1. NiIr2Mo3Si3 (P3m1, #156): DFT-PBEsol volume 15.7 Å³/atom
2. Bi2In2Ca (P63/mmc, #194): hybrid DFT (HSE06) lowest optical phonon at the zone centre (negative if imaginary) 23.06 cm⁻¹
3. IrLaSiP (P4/nmm, #129): DFT-PBEsol density of states within about 0.2 eV of the Fermi level 0.363 states/eV per atom, shear modulus (Hill average) 66.52 GPa, Young's modulus (Hill average) 168.2 GPa, elastic constant C11 234.5 GPa, elastic constant C12 110.6 GPa, elastic constant C13 49.55 GPa
4. Al2NbZr3C2 (P-3m1, #164), P-3m1 configuration, 0% heteroatomic pairs: WC (remark: doubtful: it includes the strain energy of another functional's geometry) formation energy -0.69 eV/atom
5. Cu2PbS2Te (Imm2), at 1.5 GPa: DFT-PBEsol volume 22.3 Å³/atom
6. TiCaN2 (I41/amd, #141): PET-OMAD-S (machine-learned potential) volume 11.5 Å³/atom [measured: TiCaN2 (Pmmn): volume 13.41 Å³/atom (293 K, diffraction)]
7. TiPt3Al5 (Imm2): DFT (r2SCAN) density of states within about 0.2 eV of the Fermi level 0.547 states/eV per atom
8. Hf2TiCrN4 (Pmm2), -1.6% biaxial strain in the (100) plane: DFT (r2SCAN) density of states within about 0.2 eV of the Fermi level 0.356 states/eV per atom, spin polarisation near the Fermi level 7.30 %, largest spin moment on one atom 2.650 μB